With r2SCAN, we obtain for Mg4Hf11N16 (I4/mmm) a bulk modulus of 239 GPa. Calculations on PdO2 (Pnnm) with r2SCAN yield a bulk modulus of 208 GPa. With r2SCAN, we obtain for Re3Mo4W5C12 (#123) a bulk modulus of 297 GPa. Calculations on PbBa3Se4 (#221) with r2SCAN+rVV10 yield a bulk modulus of 43 GPa. Calculations on NiBe2SiSe4 (#82) with r2SCAN yield a bulk modulus of 79 GPa. With r2SCAN, we obtain for La5AuTe4 (I4/mmm) a bulk modulus of 58 GPa. Calculations on Pt3LaSe4 (#223) with r2SCAN+rVV10 yield a bulk modulus of 112 GPa. Calculations on Ta2PdO6 (#71) with r2SCAN+rVV10 yield a bulk modulus of 217 GPa. Calculations on Cs2Rb2Mg3Br4Cl6 (Cmce) with r2SCAN yield a bulk modulus of 18 GPa. With r2SCAN, we obtain for Ga8Cu2Na (#139) a bulk modulus of 70 GPa. With r2SCAN, we obtain for ZnTc16Zr4Sc3 (#156) a bulk modulus of 209 GPa. With PBEsol, we obtain for Zr9Mg3C2N10 (#164) a bulk modulus of 240 GPa. Calculations on ScSbTe3 (#15) with r2SCAN+rVV10 yield a bulk modulus of 25 GPa. Calculations on Pt2TiZr (#2) with PBEsol yield a bulk modulus of 189 GPa. With r2SCAN, we obtain for Ni3Fe3Mn2 (#160) a bulk modulus of 159 GPa. With r2SCAN+rVV10, we obtain for SnAs2 (#55) a bulk modulus of 24 GPa. Calculations on YZr3Rh3PtSb4 (R3m) with r2SCAN yield a bulk modulus of 136 GPa. Calculations on TiCrO2N (#9) with PBEsol yield a bulk modulus of 230 GPa. Calculations on RuFeCs4O6 (#38) with r2SCAN+U yield a bulk modulus of 32 GPa. As measured, YCI (C2/m) has a bulk modulus of 37 GPa (layered monoclinic C2/m, 300 K, neutron powder diffraction under pressure). With r2SCAN+D4, we obtain for YCI (C2/m) a bulk modulus of 27 GPa. With r2SCAN, we obtain for Re2Mo10ThPbSe6S10 (#2) a bulk modulus of 87 GPa. With r2SCAN, we obtain for V3ON (#148) a bulk modulus of 226 GPa. With r2SCAN+rVV10, we obtain for Ga3AsS3 (Pmn21) a bulk modulus of 44 GPa. Calculations on SnZn2As2I2 (#115) with r2SCAN+rVV10 yield a bulk modulus of 27 GPa. With r2SCAN, we obtain for NiBe3 (Pm-3m) a bulk modulus of 159 GPa. Calculations on GaPSe4 (#82) with r2SCAN yield a bulk modulus of 22 GPa. With r2SCAN, we obtain for PtCaO3 (#148) a bulk modulus of 150 GPa. With r2SCAN+rVV10, we obtain for DyKTe2 (#166) a bulk modulus of 33 GPa. Calculations on Bi3Tl (#229) with r2SCAN+rVV10 yield a bulk modulus of 49 GPa. With r2SCAN, we obtain for HfGeBr4Cl2 (#1) a bulk modulus of 7 GPa. Calculations on V2GaO4F (#12) with r2SCAN+U yield a bulk modulus of 104 GPa. With r2SCAN+U, we obtain for GaNiO3 (#2) a bulk modulus of 210 GPa.